Computed values

A nanosheet of Hf₃S₅Se [Cm, No. 8] (2 ML) was studied in PBE+D3(BJ), where its mean nearest-neighbour distance equals 2.549 angstrom, its thickness excluding van der Waals radii equals 8.962 angstrom and its average spacing between neighboring layers equals 5.863 angstrom.
Within MACE-MPA-0 (machine-learned potential), Mg₃CdCu₈ [P4̄m2, No. 115] is found to have a shear sound speed (polycrystalline) of 2.449 km/s and a Debye temperature (elastic) of 333.1 K.
Within DFT (PBEsol), ZnSiP₂ [P3m1, No. 156] is found to have a density of states N(E) averaged over approximately EF ± 0.4 eV of 0.209 states/eV per atom.
CaMgTe₂ [P3m1, No. 156] was studied in DFT (PBEsol), where its GH equals 4.65 GPa, its E_Hill equals 13.27 GPa, its C11 equals 37.08 GPa, its C12 equals 25.02 GPa and its C13 equals 26.09 GPa.
Within DFT (r2SCAN), the (110) surface of CaAu2Cd [Fm-3m] (7.3 Å film) is found to have a mean nearest-neighbour distance of 2.933 angstrom, a film thickness measured between the outermost atomic centers of 5.193 angstrom and a smallest interatomic separation of 2.896 angstrom.
The (100) surface of GaAl2As3 [I-4m2] (8.0 Å film) was studied in DFT (PBE) (remark: doubtful: it includes the strain energy of another functional's geometry), where its surface formation energy equals 0.65 J m-2.
A nanosheet of SnGeSeTe [Pmc2₁, No. 26] (1-layer) was studied in DFT (PBEsol) (remark: doubtful), where its ionisation energy equals 4.28 eV.
In the lab, WMoS4 (alloy, P63/mmc) shows a band gap of 2.2 eV (1 layer, 300 K, scanning tunnelling spectroscopy). A nanosheet of WMoS₄ [Cm, No. 8] (1-layer) was studied in PBE0@PBE, where its calculated bandgap equals 3.02 eV.
Within rev-vdW-DF2, a nanosheet of ScSbSe₂Te [R3m, No. 160] (3 ML) is found to have a cleavage energy Ecl of 0.69 J m-2.
Within DFT-LDA, the (112̄0) surface of GaAlSb₂ [R3m, No. 160] (8.7 Å thin film) is found to have an electron affinity χ of 4.22 eV.
When GaAs (F-43m) is measured, the ionisation energy is 5.47 eV (vacuum-cleaved surface). Within DFT (PBEsol), the (112̄0) surface of WZ GaAs (4.0 Å thin film) is found to have an ionisation energy of 5.53 eV.
In₂SnPb [I4̄2d, No. 122] was studied in MACE-MPA-0 (machine-learned potential), where its formation energy per atom equals 0.07 eV/atom.
The (001) surface of α-cristobalite-like CO₂ [P4₁2₁2, No. 92] (9.9 Å thin film) was studied in DFT (PBE), where its ionisation energy equals 9.16 eV.
The (100) surface of C54 TiGe₂ [Fddd, No. 70] (3.8 Å thin film) was studied in DFT (PBEsol), where its work function φ equals 4.06 eV.
Within AM05, the (112̄0) surface of Cd₅S₄Se [R3m, No. 160] (8.3 Å thin film) is found to have an electron affinity χ of 3.96 eV.
The (001) surface of pyrite-type RhSe₂ [Pa3̄, No. 205] (12.2 Å thin film) was studied in rev-vdW-DF2, where its density of states N(E) averaged over approximately EF ± 0.2 eV equals 0.426 states/eV per atom.
The (112̄0) surface of AgAl [R3̄m, No. 166] (7.3 Å thin film) was studied in PBE+D3(BJ), where its work function φ equals 4.41 eV.
Experiment gives bulk GaSe (P63/mmc) a smallest direct gap of 1.97 eV (powder, diffuse reflectance). Within HSE06@PBE, a sheet of β-GaSe [P63/mmc] (3 layers) is found to have a calculated Eg (direct) of 1.996 eV.
Sb on the Te site (site 2 of 3) in Ga₄Te₃Se [P3m1, No. 156] (substituted fraction x = 1/12) was studied in vdW-DF-cx (remark: doubtful), where its net μ_spin per cell equals 0.453 Bohr magnetons and its maximum local spin moment equals 0.056 Bohr magnetons.
Within r2SCAN+rVV10, a neutral Ge-on-Sb antisite in ScGe2SbTe5 [P3m1] (36-atom cell, from the pure elements) (remark: doubtful: it includes the strain energy of another functional's geometry) is found to have an E_form of 0.20 eV.
A neutral Si monovacancy in Li₁₅Si₄ [I4̄3d, No. 220] (38-atom simulation cell) was studied in DFT (r2SCAN), where its density of states N(E) averaged over approximately EF ± 0.4 eV equals 0.143 states/eV per atom.
Within DFT-LDA, the (110) surface of fluorite-type Al₂Cu (4.0 Å thin film) (remark: doubtful: the k-mesh, or the interpolation on it, may be too coarse) is found to have a density of states N(E) averaged over approximately EF ± 0.2 eV of 0.420 states/eV per atom.
F on the O site in a sheet of CaH₂O₂ (doped with 12.5% fluorine) was studied in WC, where its ionisation energy equals 4.98 eV.
Within DFT (PBEsol), the (112̄0) surface of Al₂AsSb [P3m1, No. 156] (10.4 Å thin film) is found to have an ionisation energy of 5.06 eV.
Within RPBE, the (001) surface of rock-salt LaTe [Fm-3m] (9.7 Å film) is found to have a density of states N(E) averaged over approximately EF ± 0.2 eV of 0.531 states/eV per atom.
SnSi₃C₄ [P4̄3m, No. 215] was studied in DFT (PBE), where its empirically estimated Vickers hardness equals 22.17 GPa, its longitudinal sound speed in the polycrystalline material equals 9.294 km/s, its shear sound speed (polycrystalline) equals 5.762 km/s and its Debye temperature (elastic) equals 831.2 K.
Within PBEsol+D3, the (010) surface of LiBC5 [Amm2] (7.6 Å film) is found to have a calculated bandgap of 0.60 eV.
Measurements on NiMn (Pm-3m) find a volume of 13.23 Å³/atom (diffraction). Within DFT (PBEsol), B2 NiMn [Pm-3m] is found to have a cell volume per atom of 11.8 A^3/atom.
In experiments on CoPd3 (alloy, Fm-3m), the saturation moment per atom is 0.85 μB (magnetic induction). L12-ordered CoPd₃ was studied in AM05, where its net spin moment equals 0.79 μB/atom.
The (010) surface of Ta₂W₂Mo [Fmm2, No. 42] (6.8 Å thin film) was studied in PET-MAD-S 1.6 (machine-learned potential), where its surface formation energy equals 3.01 J m-2.
Within SevenNet-0 (machine-learned potential), HfSiGe [F222, No. 22] is found to have a cell volume per atom of 16.9 A^3/atom.
Within DFT (PBE), the (110) surface of LiSn [P2/m, No. 10] (5.4 Å thin film) is found to have a work function φ of 3.71 eV.